Simulation summary

Cr<sub>2</sub>V<sub>4</sub>O<sub>11</sub> (C2/m)
functional: PBE+U
largest on-site spin moment: 3.190 Bohr magnetons

Ge<sub>2</sub>Sn<sub>5</sub>C (Pm)
functional: PBE
density of states within about 0.2 eV of the Fermi energy: 0.244 states/eV per atom

AlB<sub>2</sub>N<sub>3</sub> (Cmc2<sub>1</sub>), -1.6% isotropic strain within the (010) plane
functional: r²SCAN
electron band mass: 0.82 m0

TiTaAl<sub>6</sub> (P4/mmm)
functional: PBE
a-axis lattice constant: 3.849 Å
cell length c: 8.623 Å
mass per unit volume: 5.078 g/cc
mean NN distance: 2.722 Å
shortest center-to-vertex distance in the Al coordination polyhedron: 2.722 Å
maximum distance from Al to its first-shell neighbors: 2.898 Å

La<sub>3</sub>GdPt<sub>4</sub>Bi<sub>4</sub> (P-43m), [001] axis strained by +1.5%, remaining dimensions unchanged
functional: r²SCAN
magnetization M: 0.59 μ_B/atom

RhPtO<sub>4</sub> (Cmmm), uniaxial strain ε = -0.75% along [010]
functional: MACE-MPA-0 (machine-learned potential)
average volume per atom: 11.1 Å³/atom

rock-salt tin monophosphide, [001] axis strained by -4.5%, remaining dimensions unchanged
functional: vdW-DF2
softest optical mode frequency at q = 0 (negative if unstable): -98.36 cm-1

PbTi<sub>2</sub>SiO<sub>8</sub> (P3m1)
functional: PBEsol
formation energy from the elements: -2.28 eV/atom

pyrochlore Lu2Ti2O7 (Fd-3m), at 8 GPa
functional: PBEsol
electron band mass: 0.92 m0

MgCd2Zn3O6 (C222), +1% biaxial strain in the (010) plane, other dimensions held
functional: PBE
mean NN distance: 2.055 Å
shortest center-to-vertex distance in the Zn coordination polyhedron: 2.028 Å
maximum distance from Zn to its first-shell neighbors: 2.045 Å

Zr<sub>3</sub>Nb<sub>3</sub>C<sub>4</sub> (P3m1)
functional: PET-OMat-S (machine-learned potential)
formation energy from the elements: -0.55 eV/atom

HfTi<sub>2</sub>SnS<sub>8</sub> (C2/m)
functional: PET-OMAD-S (machine-learned potential)
G<sub>VRH</sub>: 27.78 GPa
modulus of elasticity (Hill average): 68.85 GPa

CoPt<sub>2</sub>Fe (Pmmm)
functional: LDA
magnetization M: 1.38 μ_B/atom

TaNbNi2Al4 (Cm), at 7.5 GPa
functional: PBEsol
density of states within about 0.2 eV of the Fermi energy: 0.748 states/eV per atom

WMo2Si6 (C222)
functional: optB88-vdW
remark: doubtful: it includes the strain energy of another functional's geometry
formation energy from the elements: -0.24 eV/atom

ZrTiN<sub>2</sub> (P-6m2), -1.5% isotropic strain within the (0001) plane
functional: LDA
density of states within about 0.2 eV of the Fermi energy: 0.284 states/eV per atom
average electron speed at the Fermi level: 4.461 10⁵ m/s
energy relative to the unstrained structure: 10.13 meV per atom
average in-plane normal stress (+ tensile, − compressive): -9.981 GPa

Ge<sub>2</sub>Ga<sub>2</sub>S<sub>5</sub> (P-3m1)
functional: rev-vdW-DF2
mass per unit volume: 4.253 g/cc
mean NN distance: 2.524 Å
a-axis lattice constant: 3.657 Å
cell length c: 15.00 Å
S-site bond distance averaged over the first neighbor shell: 2.598 Å

Pb<sub>2</sub>NI (R-3m)
functional: SevenNet-0 (machine-learned potential)
formation energy from the elements: 0.11 eV/atom

PZT 50/50 (P4/mmm)
functional: SevenNet-0 (machine-learned potential)
remark: without LO-TO splitting
highest-frequency Γ mode without LO–TO splitting: 713 cm-1

BiSbTe<sub>3</sub>, 2D slab
functional: PBEsol
a-axis lattice constant: 4.286 Å
unit-cell edge length b: 22.33 Å
mean NN distance: 3.023 Å
z<sub>max</sub> − z<sub>min</sub> of the atomic positions: 7.482 Å

In<sub>4</sub>PAs<sub>3</sub> (R3m), at a pressure of 2 GPa
functional: LAK
calculated energy band gap: 0.97 eV

tetragonal silicon disulfide
functional: PBE+D3(BJ)
average volume per atom: 21.3 Å³/atom
measured: volume 21.34 Å³/atom (diffraction)

triiron tetraselenide (C2/m), -0.8% isotropic strain within the (010) plane
functional: PBEsol
density of states within about 0.2 eV of the Fermi energy: 0.890 states/eV per atom
spin polarization near E<sub>F</sub>: -20.30 %
largest on-site spin moment: 1.190 Bohr magnetons
measured: unstrained Fe3Se4 (monoclinic, pseudo NiAs type, C2/m): ordered moment 2.89 μB (powder, for Fe, 4.2 K, Fe(1) site, 2(c), neutron diffraction)

Zn<sub>4</sub>SnSeTe<sub>4</sub> (P4mm)
functional: PET-MAD-S 1.6 (machine-learned potential)
formation energy from the elements: -0.06 eV/atom

ScTaO4 (P-4m2), on the lattice of YTaO4
functional: HSEsol
calculated energy band gap: 4.00 eV

zirconium disulfide (I4<sub>1</sub>/amd)
functional: PBEsol
remark: doubtful: it includes the strain energy of another functional's geometry
energy difference ΔE with respect to the P42/nmc phase: -77.18 meV per atom

SnSi<sub>2</sub>O<sub>6</sub> (C222), uniaxial strain ε = -2.4% along [010]
functional: PBEsol
average volume per atom: 16.1 Å³/atom

MgZnO2 (P3m1), -0.5% biaxial strain in the (0001) plane
functional: PBE
a-axis lattice constant: 3.281 Å
cell length c: 10.49 Å
mass per unit volume: 4.133 g/cc
mean NN distance: 1.992 Å
shortest center-to-vertex distance in the Zn coordination polyhedron: 1.998 Å
maximum distance from Zn to its first-shell neighbors: 2.017 Å

SnReSe<sub>4</sub> (P3m1), at a pressure of 1 GPa
functional: rev-vdW-DF2
average volume per atom: 22.9 Å³/atom

MgCd<sub>3</sub>S<sub>2</sub>Se<sub>2</sub> (Amm2), -2.4% isotropic strain within the (010) plane
functional: HSE06
calculated direct band gap: 2.191 eV

HfTa (C2/m)
functional: PBEsol
density of states within about 0.2 eV of the Fermi energy: 1.309 states/eV per atom

SnGe<sub>2</sub>N<sub>4</sub> (R3m), +1.2% shear deformation between [1-100] and [11-20]
functional: PET-OMAD-S (machine-learned potential)
energy relative to the unstrained structure: 0.718 meV per atom
shear component of the stress tensor: 1.740 GPa